RPBE run on rock-salt TiN, compare: elements finished: V0 (RPBE) = 9.76 Å^3/atom, formation energy computed using the RPBE functional = -1.522 eV/atom; vs experiment: volume = 9.51 Å³/atom (diffraction), formation enthalpy = -336.07 kJ/mol, or -1.7416 eV/atom (298 K)
RPBE run on YHf2N3 (space group P-3m1), compare: mixture finished: V0 (RPBE) = 12.81 Å^3/atom, formation energy computed using the RPBE functional = -1.523 eV/atom